Calculated properties

formula, symmetry, case, lab value, functional, remark, volume [Å³ per atom]
BiAgCaO₄, #82, -, -, B1WC, doubtful: it relaxed to a cell whose proportions differ from the given one's by over 8%, 20
Ca4Sn2Te7Se, Pm, -, -, r2SCAN+SOC, -, 32
TaLi₃Te₄, #215, -, -, hybrid DFT (HSE06), -, 37
Zn₃Zr, #221, -, -, r2SCAN+SOC, -, 16
zinc blende beryllium oxide, -, -, BeO (P63mc): volume = 6.90 Å³/atom (diffraction), WC, -, 7
zinc silicon nitride, #160, -, -, DFT (r2SCAN), -, 10
Zn2SnSiO6, R3, -, -, rigid-ion Morse (force field), -, 10
HgRb₂GeSe₄, #121, -, -, DFT (r2SCAN), -, 30
LiIr₂Zr, #123, -, -, vdW-DF2, -, 17
ordered In₀.₅Ga₀.₅BN₂, #121, +1.6% uniaxial strain along [001], -, DFT (r2SCAN), -, 9
ZnHg₂Mg₃S₆, #156, -, -, r2SCAN+SOC, -, 23
NiAs-type BaO, P63/mmc, -, -, MS-PBEl, -, 21
zirconium molybdate, #31, +1% uniaxial strain along [010], unstrained ZrMo2O8 (Pmn21): volume = 17.87 Å³/atom (diffraction), DFT-PBEsol, -, 18
Sc₃As₂S, #164, +3.6% biaxial strain in the (0001) plane, -, hybrid DFT (HSE06), -, 20
Ga2Al3O8, C2/m, +1% biaxial strain in the (010) plane, -, DFT (r2SCAN), -, 10
Rh₃BaB₂, #191, -, -, r2SCAN+SOC, -, 14
Pb5SnS5Se, P3m1, +1.2% biaxial strain in the (0001) plane, -, DFT-PBEsol, -, 26
TiAlC2, P-6m2, -, -, hybrid DFT (HSE06), -, 12
ordered YIn₀.₅Ga₀.₅N₂, #38, -, -, hybrid DFT (HSE06), -, 16
In₂V₃TaC₂, #156, -, -, DFT (r2SCAN), -, 14
SnPbTe₂, #160, +2.4% uniaxial strain along [1-100], -, r2SCAN+rVV10, -, 34
CrB-type yttrium monosilicide, -, -4.5% uniaxial strain along [010], -, optPBE-vdW, -, 21
Ni₆ZrSi₄, #187, -, -, r2SCAN+rVV10, -, 12
Li₂Sr₂SSeF₂, #99, -, -, DFT-PBEsol, -, 18